First-principles data

trirutile-type MgTa2O6 (001) surface, film thickness 18.4 Å by PBE0@PBE -> calculated Eg^dir 5.405 eV [observed: bulk MgTa2O6 (P42/mnm): band gap 4.28 eV (absorption edge in optical transmission)]
ScTaFe (space group #69) by MACE-MPA-0 (machine-learned potential) -> compression modulus 130 GPa